Calculated properties

formula & symmetry & case & lab value & theory & remark & result \\
\hline
Hf$_{4}$IrZn$_{3}$ & Pmmm & neutral N at an interstitial site, 32-atom cell, from the pure elements & - & DFT-HSE06 & doubtful: it includes the strain energy of another functional's geometry & defect formation energy -1.7 eV \\
Pb$_{2}$AuI$_{7}$ & P-1 & (100) surface plane, 8.6 Å film & - & DFT-PBEsol & - & ionization potential (IP) 5.9 eV \\
SrCrO$_{4}$ & Imma & - & SrCrO4 (P21/c): volume = 14.26 Å³/atom (diffraction) & CHGNet 0.3.0 (machine-learned potential) & - & mean atomic volume 16 Å³ per atom \\
NaAgGa$_{2}$S$_{4}$ & I-4 & neutral Ga vacancy (site 1 of 2), 32-atom cell, from the pure elements & - & PBEsol+D3 & doubtful: it includes the strain energy of another functional's geometry & defect formation energy 5.5 eV \\
Nb$_{2}$VC$_{2}$ & P4/mbm & - & - & LAK & - & calculated band-gap energy 0.0 eV \\
Cs$_{2}$PdTe$_{2}$ & Immm & (010) surface plane, 12.3 Å film & - & DFT-HSE06 & - & conduction band minimum below the vacuum level 3.4 eV \\
Mg$_{2}$Rh & Cmcm & neutral O at an interstitial site, 36-atom cell & - & DFT (LDA) & - & mean density of states in a window of roughly ±0.4 eV centred on E$_{F}$ 0.310 states/eV per atom \\
Bi2O2Te & I4/mmm & Ge substituting for Te, 1 in 5 & - & DFT-HSE06 & - & calculated width of the largest electronic gap close to E$_{F}$ 0.425 eV; calculated gap between the highest occupied and lowest unoccupied levels 0.425 eV \\
CaYCuTe$_{3}$ & P2$_{1}$/m & - & - & BLYP & - & directionally averaged hole effective mass (harmonic mean) 0.470 m0 \\
V$_{5}$Co$_{8}$ & R-3m & - & - & DFT-PBEsol & - & isotropic aggregate V$_{S}$ 3.858 km s⁻¹; θ$_{D}$^el 572.3 K \\
AlHfNbO6 & P42nm & (100) surface, 9.3 Å film & - & DFT-PBEsol & - & calculated band-gap energy 2.6 eV \\
SrGaSiH & P3m1 & (11-20) surface plane, 6.2 Å film & - & DFT-HSE06 & - & calculated band-gap energy 0.0 eV \\
chalcopyrite MgSiAs2 & I-42d & Rh substituting for Mg, 1 in 16 & undoped MgSiAs2 (I-42d): band gap = 1.83 eV & DFT-HSE06 & doubtful & calculated width of the largest electronic gap close to E$_{F}$ 0.831 eV; calculated gap between the highest occupied and lowest unoccupied levels 0.831 eV \\
Ti3MoC4 & R-3m & (11-20) surface, 4.6 Å film & - & rev-vdW-DF2 & - & work function φ 4.2 eV \\
Ti3Al2 & R-3m & - & - & HLE17 & doubtful & mean density of states in a window of roughly ±0.4 eV centred on E$_{F}$ 0.773 states/eV per atom; near-E$_{F}$ spin polarization -17.92 %; maximum site-projected spin moment 1.181 Bohr magnetons \\
CsMgAgS$_{2}$ & Cmme & neutral S-on-Ag antisite defect, 30-atom cell & - & DFT-r2SCAN & - & calculated width of the largest electronic gap close to E$_{F}$ 2.275 eV; calculated gap between the highest occupied and lowest unoccupied levels 0.448 eV \\
CdZn$_{2}$Se$_{3}$ & P31m & (10-10) surface plane, 18.4 Å film & - & DFT-HSE06 & - & conduction band minimum below the vacuum level 3.9 eV \\
YNi$_{2}$Ge & P6$_{3}$/mmc & (10-10) surface plane, 7.0 Å film & - & DFT-PBEsol & - & surface energy σ 2.0 J/m2 \\
SrMgGa4 & P-6m2 & (11-20) surface, 4.4 Å film & - & r²SCAN+D3(BJ) & - & surface energy σ 0.9 J/m2 \\
Sr$_{3}$RhN$_{3}$ & P6$_{3}$/m & (0001) surface plane, 13.1 Å film & - & DFT-PBEsol & - & mean density of states in a window of roughly ±0.2 eV centred on E$_{F}$ 0.863 states/eV per atom \\
CdHg2Te3 & I-4m2 & (100) surface, 4.6 Å film & - & DFT-HSE06 & doubtful: it includes the strain energy of another functional's geometry & surface energy σ 0.1 J/m2 \\
K$_{2}$TaSnO$_{6}$ & Fm-3m & - & - & SG4 & - & mean density of states in a window of roughly ±0.4 eV centred on E$_{F}$ 0.500 states/eV per atom \\
Ta$_{2}$NbWC$_{2}$ & P3m1 & neutral Nb-on-W antisite defect, 24-atom cell, from the pure elements & - & rMS-RPBEl & doubtful: it includes the strain energy of another functional's geometry & defect formation energy -0.9 eV \\
CaFeO$_{2}$Cl & C2/m & (100) surface plane, 4.7 Å film & - & DFT-PBEsol & not the ground state & mean density of states in a window of roughly ±0.2 eV centred on E$_{F}$ 0.709 states/eV per atom; near-E$_{F}$ spin polarization -76.50 %; maximum site-projected spin moment 2.641 Bohr magnetons \\